DFT results

| Compound | Space group | System | Functional | Remark | Result | experiment |
|---|---|---|---|---|---|---|
| fcc palladium | - | - | PBE | - | shear modulus (Hill average) 43.22 GPa; Young's modulus (Hill average) 119.5 GPa; Poisson's ratio (Hill average) 0.382; longitudinal speed of sound in a polycrystal 4.428 km/s; transverse speed of sound in a polycrystal 1.934 km/s; elastic Debye temperature 261.9 K | shear modulus = 43 GPa (polycrystal, 298 K, coarse-grained, ultrasonic), Young's modulus = 112 GPa, Poisson's ratio = 0.39 (polycrystal, 295 K), longitudinal speed of sound = 4.57 km/s (ultrasonic), transverse speed of sound = 1.958 km/s (298 K, quasi-isotropic), Debye temperature = 270 K (resistivity, high-temperature value, from about a third of theta to theta) |
| W2Mo2Se3STe4 | - | sheet, +0.5% biaxial strain in its plane | r²SCAN | - | mean electron mass 0.46 m_e | - |
| La2Cl3Br3 | Pm, #6 | - | PBE | - | volume 29.9 Å³/atom | - |
| ScIn2GaO6 | R3 | -2% uniaxial strain along [1-100] | PBEsol | - | lattice constant c 14.28 Å; density 6.334 g/cm³; mean distance to the nearest neighbour 2.020 Å; shortest distance from Sc to its first shell of neighbours 2.036 Å; longest distance from Sc to its first shell of neighbours 2.186 Å; mean transverse strain 0.694 % | - |
| cubic perovskite potassium zinc fluoride | Pm-3m, #221 | - | PBE | - | volume 14.1 Å³/atom | volume = 13.29 Å³/atom (diffraction) |
| Ba3ZrHf2O9 | P-3m1, #164 | - | PBE | - | mean electron mass 0.49 m_e | - |
| TaNbC2 | Pmma, #51 | - | PET-OMat-S (machine-learned potential) | - | volume 13.3 Å³/atom | - |
| MgZnO2 | P3m1, #156 | P3m1 atomic arrangement with 33% mixed pairs | MACE-MPA-0 (machine-learned potential) | - | volume 12.3 Å³/atom | - |
| wurtzite indium antimonide | - | uniaxial ε_[1-100] = +1.5%, ε_⊥ = 0 | LDA | without LO-TO splitting | top optical phonon 182 cm-1 | unstrained InSb (zinc blende, F-43m): highest zone-centre phonon = 180 cm⁻¹ (Raman spectroscopy) |
| barium monogermanide | Cmcm, #63 | uniaxial ε_[001] = +2%, ε_⊥ = 0 | PBEsol | - | mean distance to the nearest neighbour 3.040 Å; shortest distance from Ge to its first shell of neighbours 2.653 Å; longest distance from Ge to its first shell of neighbours 2.653 Å | - |
| antimony telluride | - | 2D slab, +1.6% uniaxial strain along the shortest lattice vector | PBEsol | - | computed smallest direct gap 0.776 eV | - |
| NaSb | P4/mmm, #123 | - | PET-MAD-S 1.6 (machine-learned potential) | without LO-TO splitting | top optical phonon 184 cm-1 | - |